Calculated properties

## zinc-blende SiGe (F4̄3m), under biaxial strain of -2.4% in the (001) plane
PET-OMat-S (machine-learned potential) results
atomic volume: 21.3 A^3/atom

## cubic BeTe (F4̄3m), at a pressure of 1 GPa
PET-OMAD-S+D3(BJ) (machine-learned potential) results
atomic volume: 21.0 A^3/atom

## perovskite CaCsF₃
revPBE results
atomic volume: 20.3 A^3/atom

## Ti3W3Al2 (R32)
EAM (force field) results
atomic volume: 17.4 A^3/atom

## hexagonal WC (P6̄m2), under biaxial strain of +1.5% in the (101̄0) plane
DFT (r2SCAN) results
atomic volume: 10.6 A^3/atom
experiment: unstrained WC (P-6m2): volume = 10.32 Å³/atom (diffraction)

## hexagonal InTi₂C (P6₃/mmc)
PET-OMat-S (machine-learned potential) results
atomic volume: 15.2 A^3/atom

## tetragonal Li₂CN₂ (I4/mmm), -1% strain applied along the [001] axis
DFT (r2SCAN) results
atomic volume: 11.6 A^3/atom
experiment: unstrained Li2CN2 (I4/mmm): volume = 11.78 Å³/atom (diffraction)

## α-Zr (P6₃/mmc), at a pressure of 3 GPa
PET-OMAD-S (machine-learned potential) results
atomic volume: 21.7 A^3/atom
experiment: Zr (P63/mmc) at ambient pressure: volume = 23.28 Å³/atom (diffraction)

## rock-salt RbI, at a pressure of 4 GPa
DFT (PBEsol) results
atomic volume: 39.4 A^3/atom
experiment: RbI (Fm-3m) at ambient pressure: volume = 49.47 Å³/atom (diffraction)

## wurtzite InN (P6₃mc)
r2SCAN+rVV10 results
atomic volume: 15.5 A^3/atom
experiment: volume = 15.39 Å³/atom (diffraction)

## cubic InP (F4̄3m)
DFT (PBEsol) results
atomic volume: 25.4 A^3/atom
experiment: volume = 25.27 Å³/atom (diffraction)

## cubic Ti₃ZrN₄ (Pm3̄m)
DFT (PBE) results
atomic volume: 10.4 A^3/atom

## tetragonal B₃N₂Sb (I4̄m2)
DFT (PBE) results
atomic volume: 10.0 A^3/atom

## LaPdPb2 (P4/mmm)
DFT (PBEsol) results
atomic volume: 25.1 A^3/atom

## tetragonal TiSe₂ (I4₁/amd)
SevenNet-0 (machine-learned potential) results
atomic volume: 23.0 A^3/atom
experiment: TiSe2 (P-3m1): volume = 21.60 Å³/atom (diffraction)

## vacancy-ordered double perovskite Rb2SnCl6 (Fm-3m), at 0.5 GPa
DFT (r2SCAN) results
atomic volume: 28.2 A^3/atom
experiment: Rb2SnCl6 (Fm-3m) at ambient pressure: volume = 28.94 Å³/atom (diffraction)

## cubic Al₄AsP₃ (P4̄3m)
PET-OMat-S+D3(BJ) (machine-learned potential) results
atomic volume: 20.8 A^3/atom

## rock-salt TiN (Fm-3m)
DFT (PBE) results
atomic volume: 9.6 A^3/atom
experiment: volume = 9.49 Å³/atom (diffraction)

## cristobalite-type BPO4 (I-4), +1.5% biaxial strain in the (110) plane
DFT (PBEsol) results
atomic volume: 10.9 A^3/atom
experiment: unstrained BPO4 (I-4): volume = 10.38 Å³/atom (diffraction)

## hexagonal In₂Ca (P6₃/mmc)
PET-MAD-S 1.6 (machine-learned potential) results
atomic volume: 27.1 A^3/atom

## rock-salt RbF (Fm-3m), at 3 GPa
DFT (PBEsol) results
atomic volume: 20.3 A^3/atom
experiment: RbF (Fm-3m) at ambient pressure: volume = 22.43 Å³/atom (diffraction)

## cubic K₂SiF₆ (Fm3̄m), at a pressure of 12 GPa
DFT-LDA results
atomic volume: 10.5 A^3/atom
experiment: K2SiF6 (Fm-3m) at ambient pressure: volume = 14.99 Å³/atom (diffraction)

## beta-HgS (F4̄3m)
DFT (PBEsol) results
atomic volume: 25.5 A^3/atom
experiment: volume = 25.05 Å³/atom (diffraction)

## cubic Na₃CsI₄ (Pm3̄m)
DFT-LDA results
atomic volume: 38.7 A^3/atom